First-principles data

At the PBE level, TiSiO4 (C2221) (on the lattice of GeSiO4) shows a mean NN distance of 1.664 Å and a ⟨dNN⟩ (Ti site, 4-fold coordination) of 1.814 Å. At the PBEsol level, orthorhombic ordered AuGa0.5Al1.5 (Pmmm) (external pressure of 6 GPa) (remark: doubtful: it relaxed to a cell whose proportions differ from the given one's by over 8%) shows a cell volume per atom of 17.8 Å³/atom. Measurements on RuGe0.5Si0.5 (alloy, P213) find a band gap of 0.2 eV (electrical transport). According to HSE06@PBE, monoclinic ordered RuGe0.5Si0.5 (P21) (remark: doubtful: the step to a band edge, which was taken from another method's bands, may not hold here) has a computed band gap of 0.23 eV. At the WC level, monoclinic SiCO4 (P21) ((001) plane strained biaxially by -1.2%) shows a computed direct band gap of 6.440 eV. At the PET-MAD-S 1.6 (machine-learned potential) level, Hf2Zr3TiN6 (Cm) shows a bulk modulus of 216 GPa. According to r2SCAN, hexagonal LaY (P-6m2) (external pressure of 2 GPa) has a mean density of states in a window of roughly ±0.2 eV centred on EF of 1.606 states/eV per atom. At the LAK level, CsCl-type BeNi shows a mean density of states in a window of roughly ±0.2 eV centred on EF of 0.447 states/eV per atom and an average vF of 4.451 10⁵ m/s. At the PBEsol level, La2Au4CdGe (R-3m) shows a mean density of states in a window of roughly ±0.2 eV centred on EF of 0.463 states/eV per atom. At the rigid-ion Morse (force field) level, Ruddlesden-Popper Sr2ZrO4 (I4/mmm) (ε_[110] = +0.5%, uniaxial) shows an energy relative to the unstrained structure of 0.181 meV per atom and a uniaxial stress σ (positive in tension) of 0.739 GPa. At the TPSS level, monoclinic Al5Co2MnPtNi (Pm) shows a mean density of states in a window of roughly ±0.2 eV centred on EF of 0.467 states/eV per atom, a spin polarization P close to the Fermi level of -13.28 % and a maximum local spin moment of 1.229 Bohr magnetons. At the SevenNet-0+D3(BJ) (machine-learned potential) level, Bi2GaInO6 (P-6m2) shows a wavenumber of the lowest-lying optical phonon at the Brillouin zone centre (negative if imaginary) of 48.01 1/cm. At the PBE level, tetragonal ScCu2 (I4/mmm) shows a mean density of states in a window of roughly ±0.2 eV centred on EF of 0.390 states/eV per atom, an average vF of 4.992 10⁵ m/s, an isotropically averaged Drude plasma energy of 4.587 eV, a free-carrier plasma energy in the ab plane of 4.778 eV, an intraband plasma energy for polarisation parallel to the c axis of 4.179 eV and a bulk resistivity × MFP, directional mean of 13.68 10⁻¹⁶ Ω m². In the lab, MnS2 (Pa-3) shows a volume of 18.76 Å³/atom (diffraction). According to MACE-MPA-0 (machine-learned potential), orthorhombic manganese disulfide (Pnnm) (remark: not the ground state) has a cell volume per atom of 13.8 Å³/atom. At the PBEsol level, tetragonal HfSnGe2O8 (I-4) shows a CBM effective mass of 0.28 m0. According to r2SCAN, trigonal W3TiS7Se (P3m1) (remark: doubtful: it includes the strain energy of another functional's geometry) has a formation enthalpy of -0.95 eV atom⁻¹. According to PBE+U, rhombohedral Y4Cr3O12 (R-3) has a magnetization M of 0.32 μB/atom. According to PBE+SOC, a sheet of MoS2 has a CBM depth below vacuum of 4.32 eV. At the LDA level, rhombohedral In2Ga5As7 (R3m) shows a computed band gap of 0.00 eV. In the lab, unstrained TaCo2 (Fd-3m) shows a volume of 12.59 Å³/atom (diffraction). According to CHGNet 0.3.0 (machine-learned potential), C15 TaCo2 (Fd-3m) (+1.2% uniaxial strain along [001]) has a cell volume per atom of 12.7 Å³/atom. At the PBE level, orthorhombic ordered Cs0.75Rb0.25Cl (Cmmm) (remark: without LO-TO splitting) shows a highest optical phonon frequency at Γ of 140 1/cm. According to PBE+D3(BJ), monoclinic ordered W0.5Mo0.5Te2 (P21/m) ((001) plane strained biaxially by +1.6%) has a mean density of states in a window of roughly ±0.4 eV centred on EF of 0.344 states/eV per atom, an energy relative to the unstrained structure of 5.900 meV per atom and a half-trace of the in-plane stress tensor (compression negative) of 2.472 GPa. At the HSE06@PBE level, tetragonal SnGe2Te3 (I4/mmm) shows a computed band gap of 0.33 eV. At the PBE level, orthorhombic Co2Pd (Immm) ((001) plane strained biaxially by -1.5%) shows a magnetization M of 1.27 μB/atom. As measured, AlSb (F-43m) has a Knoop hardness of 400 kgf/mm² and a longitudinal speed of sound of 4.85 km/s (298 K). As measured, AlSb (zincblende, F-43m) has a Poisson's ratio of 0.33. At the rev-vdW-DF2 level, wurtzite aluminum antimonide shows a C13 of 24.36 GPa, a C33 of 107.4 GPa, a C44 of 22.22 GPa, a Poisson's ratio from the Hill-averaged bulk and shear moduli of 0.270, a Vickers hardness predicted by an empirical model of 4.181 GPa and a polycrystalline longitudinal sound velocity of 4.612 km s⁻¹. As measured, unstrained TaP (I41md) has a highest zone-centre phonon of 411 cm⁻¹ (single crystal, Raman at room temperature). According to vdW-DF-C09, hexagonal tantalum phosphide (P-6m2) (at the lattice parameters of MoP) (remark: without LO-TO splitting) has a highest optical phonon frequency at Γ of 420 1/cm. As measured, Cu2GeS3 (Cc) has a band gap of 1.59 eV (exciton photoluminescence). At the r2SCAN level, monoclinic copper germanium sulfide shows a computed direct band gap of 0.433 eV. According to PBE+D3(BJ), orthorhombic AlB5As6 (Amm2) has a cell volume per atom of 18.6 Å³/atom. At the r2SCAN level, tetragonal HfNbCr2Mo4 (P4/mmm) (ε_[001] = +2%, uniaxial) shows an energy relative to the unstrained structure of 5.225 meV per atom and a uniaxial stress σ (positive in tension) of 5.582 GPa. At the PBE level, rhombohedral PbSc2B2S7 (R32) shows a formation enthalpy of -0.87 eV atom⁻¹. According to optB86b-vdW, monoclinic lithium gallium selenide (Cm) (remark: doubtful: it includes the strain energy of another functional's geometry) has a configurational energy (I-42d ordering taken as zero) of 102.0 meV per atom. According to LAK, tetragonal SnHfGe2 (P-4m2) has a computed band gap of 0.00 eV. According to TPSS, cubic mercuric sulfate (F-43m) (external pressure of 4 GPa) has a harmonic average of the effective mass of holes over crystal directions of 5.138 m0.